Calculated properties

Formula  Space group  System  lab value  Method  Remark  Result
TaFeLaKO₆  F4̄3m  -  -  GGA-PBEsol  doubtful: the cells may be in different spin or electronic states, so their differences needn't come from the stated change  density 6.848 g/cm³; mean distance to the nearest neighbour 2.137 Å; lattice constant a 7.913 Å
chromium trisulfide (CrS₃)  Ama2  -  -  PBE+D3(BJ)  -  density 2.683 g/cm³; mean distance to the nearest neighbour 2.042 Å; lattice constant a 6.574 Å; lattice constant b 9.768 Å; lattice constant c 5.713 Å; mean distance from the S site to its first shell of neighbours 2.084 Å
LiAlF4  Cmmm  -  -  GGA-PBEsol  -  density 3.077 g/cm³; mean distance to the nearest neighbour 1.828 Å; lattice constant a 6.177 Å; lattice constant b 6.715 Å; lattice constant c 2.860 Å; mean distance from the Li site to its 8 nearest neighbours 2.230 Å
AlGaSb₂  P4̄m2  -  -  GGA-PBEsol  -  density 4.874 g/cm³; mean distance to the nearest neighbour 2.657 Å; lattice constant a 4.347 Å; lattice constant c 6.134 Å; mean distance from the Sb site to its 4 nearest neighbours 2.660 Å
Al6S7  P21/m  -  -  GGA-PBE  -  density 2.650 g/cm³; mean distance to the nearest neighbour 2.402 Å; lattice constant a 8.447 Å; lattice constant b 3.601 Å; lattice constant c 16.20 Å; β of the conventional cell 100.7 °
WNbSe₄  P6̄m2  -  -  rVV10  -  density 7.413 g/cm³; mean distance to the nearest neighbour 2.605 Å; lattice constant a 3.427 Å; lattice constant c 13.05 Å; mean distance from the Se site to its 3 nearest neighbours 2.605 Å
ReWO₆  Pmma  -  -  GGA-PBEsol  -  density 7.208 g/cm³; mean distance to the nearest neighbour 1.877 Å; lattice constant a 5.333 Å; lattice constant b 3.773 Å; lattice constant c 10.67 Å; mean distance from the Re site to its 6 nearest neighbours 1.876 Å
Co₃Mo₃Ta₂  Amm2  -  -  GGA-PBE  -  density 11.79 g/cm³; mean distance to the nearest neighbour 2.582 Å; lattice constant a 4.384 Å; lattice constant b 5.217 Å; lattice constant c 10.18 Å; mean distance from the Ta site to its 12 nearest neighbours 2.776 Å
rock-salt zirconium monoarsenide  -  biaxially strained by +1.5% in the (001) plane  -  GGA-PBE  -  density 6.601 g/cm³; mean distance to the nearest neighbour 2.720 Å; shortest distance from Zr to its first shell of neighbours 2.720 Å; longest distance from Zr to its first shell of neighbours 2.772 Å; strain normal to the (001) plane -0.413 %
AlPN₂  P6̄m2  -  -  PBE+D3(BJ)  -  density 2.928 g/cm³; mean distance to the nearest neighbour 1.814 Å; lattice constant a 3.141 Å; lattice constant c 5.706 Å; mean distance from the P site to its 3 nearest neighbours 1.814 Å
NbVSe4  Cmmm  -  -  GGA-PBE  not the ground state  density 5.640 g/cm³; mean distance to the nearest neighbour 2.510 Å; lattice constant a 8.751 Å; lattice constant b 8.859 Å; lattice constant c 3.492 Å; mean distance from the Nb site to its 6 nearest neighbours 2.579 Å
Ga₃InTe₄  P3m1  -  -  PBE+D3(BJ)  -  density 5.565 g/cm³; mean distance to the nearest neighbour 2.629 Å; lattice constant a 4.136 Å; lattice constant c 16.80 Å; mean distance from the Te site to its 3 nearest neighbours 2.728 Å
rh-indium(III) oxide  -  -  density 7.31 g/cm³ (rhombohedral), a = 5.487, c = 14.51 Å (α, corundum)  r2SCAN meta-GGA  -  density 7.188 g/cm³; mean distance to the nearest neighbour 2.134 Å; lattice constant a 5.519 Å; lattice constant c 14.59 Å; shortest distance from In to another atom 2.134 Å
HfSiO4  Cmmm  -  HfSiO4 (tetragonal, I41/amd): density 7 g/cm³ (298 K)  DFT-LDA  -  density 7.555 g/cm³; mean distance to the nearest neighbour 1.836 Å; lattice constant a 6.294 Å; lattice constant b 6.456 Å; lattice constant c 2.927 Å; mean distance from the Si site to its 6 nearest neighbours 1.828 Å
NbTiGeSi₃  C222  -  -  GGA-PBEsol  -  density 5.689 g/cm³; mean distance to the nearest neighbour 2.558 Å; lattice constant a 4.820 Å; lattice constant b 8.654 Å; lattice constant c 8.332 Å; mean distance from the Nb site to its 10 nearest neighbours 2.705 Å
Pd₄GeSi₃  Pm  -  -  GGA-PBEsol  -  density 8.136 g/cm³; mean distance to the nearest neighbour 2.440 Å; lattice constant a 5.589 Å; lattice constant b 3.480 Å; lattice constant c 6.113 Å; β of the conventional cell 90.04 °
TiMoRe2  Fm-3m  -2% biaxial strain in the (110) plane  -  GGA-PBE  -  density 14.40 g/cm³; mean distance to the nearest neighbour 2.651 Å; shortest distance from Mo to its first shell of neighbours 2.653 Å; longest distance from Mo to its first shell of neighbours 2.717 Å; strain normal to the (110) plane 1.650 %
SnGe₃Cl₈  P6̄m2  -  -  rev-vdW-DF2  -  density 3.009 g/cm³; mean distance to the nearest neighbour 2.758 Å; lattice constant a 3.782 Å; lattice constant c 27.63 Å; mean distance from the Cl site to its 3 nearest neighbours 2.758 Å
SnGeTe₂  Pmn2₁  -  -  rev-vdW-DF2  -  density 6.181 g/cm³; mean distance to the nearest neighbour 2.886 Å; lattice constant a 4.317 Å; lattice constant b 11.96 Å; lattice constant c 4.648 Å; mean distance from the Te site to its 3 nearest neighbours 2.915 Å
B₈NAs₄Sb₃  P3m1  -  -  GGA-PBEsol  -  density 5.534 g/cm³; mean distance to the nearest neighbour 2.033 Å; lattice constant a 3.428 Å; lattice constant c 22.57 Å; mean distance from the B site to its first shell of neighbours 2.098 Å
Cu₅CaO₆  P3m1  -  -  GGA-PBE  -  density 4.965 g/cm³; mean distance to the nearest neighbour 1.983 Å; lattice constant a 3.307 Å; lattice constant c 16.03 Å; mean distance from the Ca site to its 4 nearest neighbours 2.174 Å
GaSbSe₂Te  R3m  -  -  PBE+D3(BJ)  -  density 6.243 g/cm³; mean distance to the nearest neighbour 2.736 Å; lattice constant a 3.971 Å; lattice constant c 27.87 Å; mean distance from the Ga site to its 6 nearest neighbours 2.768 Å
InGaO2  P-6m2  -  -  PBE+D3(BJ)  -  density 5.909 g/cm³; mean distance to the nearest neighbour 2.045 Å; lattice constant a 3.280 Å; lattice constant c 13.06 Å; mean distance from the O site to its 3 nearest neighbours 2.045 Å
phenacite-type germanium nitride  -  -  a = 8.038, c = 3.074 Å (powder); Ge3N4 (phase not stated): density 5.25 g/cm³ (300 K)  DFT-LDA  -  density 5.302 g/cm³; mean distance to the nearest neighbour 1.831 Å; lattice constant a 8.029 Å; lattice constant c 3.073 Å; shortest distance from Ge to another atom 1.829 Å
NbV₂IrO₈  C2/m  -  -  GGA-PBE  -  density 6.623 g/cm³; mean distance to the nearest neighbour 1.955 Å; lattice constant a 9.418 Å; lattice constant b 5.789 Å; lattice constant c 4.737 Å; β of the conventional cell 91.00 °
magnesium fluoride (MgF₂)  P6₂22  -  MgF2 (tetragonal, P42/mnm): density 3.177 g/cm³ (single crystal, 298 K)  GGA-PBEsol  -  density 1.572 g/cm³; mean distance to the nearest neighbour 1.866 Å; lattice constant a 5.913 Å; lattice constant c 6.521 Å; mean distance from the Mg site to its 4 nearest neighbours 1.866 Å
Ba3Fe2O5Se  P4/mmm  -  -  GGA-PBEsol  -  density 6.253 g/cm³; mean distance to the nearest neighbour 2.290 Å; lattice constant a 3.946 Å; lattice constant c 11.64 Å; mean distance from the Se site to its 22 nearest neighbours 3.815 Å
AlSb  F-43m  -  density 4.28 g/cm³, a = 6.136 Å (sphalerite, 298 K)  GGA-PBE  -  density 4.096 g/cm³; mean distance to the nearest neighbour 2.696 Å; lattice constant a 6.225 Å; mean distance from the Sb site to its 4 nearest neighbours 2.696 Å
CuIr  Cmmm  -  -  GGA-PBE  -  density 15.47 g/cm³; mean distance to the nearest neighbour 2.601 Å; lattice constant a 2.688 Å; lattice constant b 4.585 Å; lattice constant c 4.454 Å; mean distance from the Ir site to its 10 nearest neighbours 2.641 Å
Te₈Se  C2  -  -  GGA-PBEsol  -  density 6.530 g/cm³; mean distance to the nearest neighbour 2.831 Å; lattice constant a 7.395 Å; lattice constant b 4.299 Å; lattice constant c 17.59 Å; β of the conventional cell 90.18 °
ZnCdTe₂  P3m1  -  -  GGA-PBE  -  density 5.470 g/cm³; mean distance to the nearest neighbour 2.749 Å; lattice constant a 4.510 Å; lattice constant c 29.85 Å; mean distance from the Zn site to its 4 nearest neighbours 2.723 Å
Pb₂LuAsS₆  P4/mmm  -  -  r2SCAN meta-GGA  -  density 5.776 g/cm³; mean distance to the nearest neighbour 2.598 Å; lattice constant a 4.969 Å; lattice constant c 9.976 Å; mean distance from the S site to its first shell of neighbours 2.462 Å